Calculations on RhPb2 in I4/mcm with SevenNet-l3i5 (machine-learned potential) yield a cell volume per atom of 23.0 Å^3/atom. Experimentally, it has a volume of 21.64 Å³/atom (diffraction). With PET-OMat-S (machine-learned potential), we obtain for fcc Sr a cell volume per atom of 54.9 Å^3/atom. In experiments on it, the volume is 56.32 Å³/atom (diffraction).